{"formula": "Na2TeF6", "sg": "P-31m", "xc": "SevenNet-l3i5+D3(BJ) (machine-learned potential)", "VRH shear modulus G [GPa]": 18.03, "VRH Young's modulus [GPa]": 47.40, "elastic tensor component C11 [GPa]": 61.36, "elastic tensor component C12 [GPa]": 30.44, "elastic tensor component C13 [GPa]": 36.04, "elastic tensor component C33 [GPa]": 55.85}
{"formula": "Sr4SiGeO8", "sg": "F222", "case": "+1.5% shear, axes [100] and [001]", "xc": "PET-OMat-S (machine-learned potential)", "remark": "without LO-TO splitting", "highest phonon wavenumber at q = 0 (without LO–TO splitting) [1/cm]": 845}
{"formula": "L12 Fe3Pt", "sg": "Pm-3m", "xc": "PBEsol", "mean atomic volume [Å³ per atom]": 12.4, "experiment": "volume = 12.97 Å³/atom (diffraction)"}
{"formula": "Ta3In", "sg": "P4/mmm", "xc": "HSE06", "remark": "without LO-TO splitting", "highest phonon wavenumber at q = 0 (without LO–TO splitting) [1/cm]": 187}
{"formula": "Y3C2", "sg": "P-3m1", "xc": "MS-B86bl", "formation energy from the elements [eV/atom]": -0.38}
{"formula": "HgZn3Se2Te2", "sg": "R3m", "xc": "r²SCAN", "remark": "without LO-TO splitting", "highest phonon wavenumber at q = 0 (without LO–TO splitting) [1/cm]": 220}
{"formula": "TaNb5N6", "sg": "P-6m2", "xc": "r²SCAN", "basal-plane ρ_e-ph at 300 K [micro-ohm cm]": 21.45, "phonon-induced electrical resistivity in the c direction at 300 K [micro-ohm cm]": 21.27, "e-ph coupling constant": 0.193, "electronic mean free path at T = 300 K [nm]": 13.95}
{"formula": "InGa3Te2Se2", "sg": "R3m", "case": "ε_biax = +1% in the (0001) plane", "xc": "PBEsol+D3(BJ)", "remark": "doubtful: the gap is so narrow that the bands may be crossed or inverted", "calculated E_g [eV]": 0.03}
{"formula": "CaLaPrZn", "sg": "I4/mmm", "xc": "PBEsol", "formation energy from the elements [eV/atom]": -0.03}
{"formula": "Ag8SF6", "sg": "R-3", "xc": "HSE06", "calculated E_g [eV]": 1.21}
{"formula": "Ba2Zn2AsSbF2", "sg": "P4mm", "xc": "LDA", "remark": "doubtful: it includes the strain energy of another functional's geometry", "formation energy from the elements [eV/atom]": -1.90}
{"formula": "CoNi3Pt2", "sg": "P3m1", "xc": "MACE-MPA-0 (machine-learned potential)", "lowest zone-centre optic mode frequency (negative when imaginary) [1/cm]": 39.89}